- NbAl2 in P6_222, hexagonal: PET-OMat-S (machine-learned potential) heat of formation -0.15 eV atom⁻¹
- zinc-blende titanium monoantimonide: PBE heat of formation 0.24 eV atom⁻¹ [measured: TiSb (P63/mmc): formation enthalpy -127 kJ/mol (give or take 0.025, at 298 K, by direct synthesis calorimetry)]
- Hf2SSe2Te in P3m1, P3m1 order with 30% unlike pairs: PBEsol (remark: doubtful: it includes the strain energy of another functional's geometry) heat of formation -1.26 eV atom⁻¹
- PtCd2 in Fm-3m, cubic: PBEsol heat of formation -0.16 eV atom⁻¹